Computed values

At the r²SCAN+rVV10 level, Mg₂ZnSb₆ [#98] shows a ρ_calc of 5.27 g/cc, an energy above the convex hull of competing phases of 59 meV/atom and a cohesive energy (E_coh) of 2.60 eV atom⁻¹.

According to r²SCAN with independent particles and HSE06's gap, at 589 nm, GaO [#194] has a Δn at 589 nm (for hν < direct Eg) of 0.088 and a refractive index n at 589 nm (below the direct band gap) of 2.28.

At the r²SCAN+rVV10 level, Ga2GeTe [Pmc21] shows a largest principal effective mass of holes of 0.82 m0, a VB1–VB2 splitting at the VBM of 0.04 eV, a minimum splitting between the top two valence bands near the VBM of 0.01 eV and an energy separation between the VBM and the opposite-spin valence band edge of 0.00 eV.

At the G0W0@r²SCAN level, RaAu [Cmcm] (start: r²SCAN) shows an inelastic lifetime τ of 2 eV electrons in the G0W0 approximation of 3.3 fs, a λ_IMFP of electrons at an energy of 2 eV (G0W0) of 1.5 nm, a G0W0 quasiparticle lifetime of holes 2 eV below the Fermi level of 5.8 fs, a hole IMFP at 2 eV (G0W0) of 1.9 nm and a λ_IMFP of electrons at an energy of 5 eV (G0W0) of 0.7 nm.

As measured, SeO2 (downeyite, P42/mbc) has a density of 4.161 g/cm³ (X-ray). At the r²SCAN+rVV10 level, SeO₂ [#19] shows a ρ_calc of 4.26 g/cc and a cohesive energy (E_coh) of 3.53 eV atom⁻¹.

In the lab, ZnSb2O4 (P42/mbc) shows a volume of 15.28 Å³/atom (diffraction). At the HSE06 level, schafarzikite-type ZnSb₂O₄ shows a mean atomic volume of 15.8 Å3/atom.

According to r2SCAN, PbSb2O6-type SrSb₂O₆ [#162] has a bulk modulus B of 102 GPa.

According to r²SCAN+rVV10, NaLiMo2O2Br2F8 [P-1] has a computed band-gap energy of 1.29 eV.

According to r2SCAN, YInAl(11-20) surface [#194] has a vacuum work function of 4.16 eV.

According to r2SCAN, Ta3B4 [Immm] has a heat of formation of -0.83 eV atom⁻¹.

According to r2SCAN, Ti₂Nb₂O₉(110) surface [#59] has an E_surf of 0.65 J/m^2.

At the r²SCAN+rVV10 with the gap of HSE06, with independent particles level, Sb₃O₃(BO₃) [#4] shows a k (film, λ = 193 nm) of 0.95 and a thin-film refractive index (n) at λ = 193 nm of 2.35.

At the r2SCAN level, Be₂SiSe₄ [#82] shows a heat of formation of -0.71 eV atom⁻¹.

According to r2SCAN, Na3Re4O12 [Im-3] has a mean atomic volume of 11.6 Å3/atom.

According to HSE06, Mg₄CrS₅ [#9] (temperature: 300) (remark: without scattering by spins) has a BTE-calculated κ_latt in the direction of easiest heat flow at 300 K (DFT-HSE06) of 6.57 W/m·K, an average isotopically pure lattice thermal conductivity at 300 K (BTE, HSE06) of 5.73 W/m·K, a phonon thermal conductivity along a at 300 K from the BTE with HSE06 force constants of 6.04 W/m·K, a κ_lat along the b axis at 300 K from the phonon Boltzmann equation in HSE06 of 5.46 W/m·K and a lattice part of the thermal conductivity parallel to c at 300 K (Boltzmann transport theory, HSE06 hybrid DFT) of 5.00 W/m·K.

At the r2SCAN level, In3Se4 [Fd-3m] shows a bulk modulus B of 52 GPa.

According to r2SCAN, beta-Y2Si2O7 [C2/m] has a magnetic moment per atom of 0.00 μ_B/atom.

In experiments on Sr2TmTaO6 (P21/c), the volume is 13.90 Å³/atom (diffraction). At the r2SCAN level, Sr₂TmTaO₆ [#14] shows a mean atomic volume of 13.8 Å3/atom.

At the r2SCAN level, Zn₂CoO₃ [#44] (temperature: 300) (remark: without scattering by spins) shows a κL along the highest-κ direction at 300 K (r2SCAN, BTE) of 49.89 W/m·K, an average LTC at 300 K excluding isotope scattering, from r2SCAN Boltzmann transport calculations of 51.20 W/m·K, a κph,a (300 K, r2SCAN BTE) of 47.11 W/m·K, a BTE-calculated b-direction phonon thermal conductivity κph at 300 K in r2SCAN of 46.36 W/m·K and a c-axis lattice thermal conductivity at 300 K from the Boltzmann transport equation with r2SCAN of 49.89 W/m·K.

At the r2SCAN level, the (001) surface of Ca4Nd2Pb2CO [P4/mmm] shows a vacuum work function of 2.11 eV.

According to HSE06, NaGaI₄ [#82] has a computed band-gap energy of 4.07 eV.

At the r²SCAN+U level, Ba₄Sr₄PbFe₄Hf₂O₁₆Br₆ [#10] shows a magnetic moment per atom of 0.00 μ_B/atom.

According to r²SCAN+rVV10, La7Te8 [Cmcm] has a heat of formation of -1.83 eV atom⁻¹.

According to r²SCAN+U, BaCa₂WO₆ [#146] has a magnetic moment per atom of 0.00 μ_B/atom.